Calculated properties

LDA gives ordered MgS0.5Se0.5 (P-4m2) a volume of 23.5 A^3/atom.
PBEsol gives NbSi4TaV2 (Pmmm) (under 8 GPa pressure) a volume of 13.5 A^3/atom.
r2SCAN predicts that CdMgS4Sn2 (Cmmm) (under 8 GPa pressure) has a volume of 19.7 A^3/atom.
PBEsol gives α-P2Zn3 (P42/nmc) ((001) biaxial strain, ε = +1%) a volume of 18.0 A^3/atom. In the lab, unstrained P2Zn3 (P42/nmc) shows a volume of 18.59 Å³/atom (diffraction).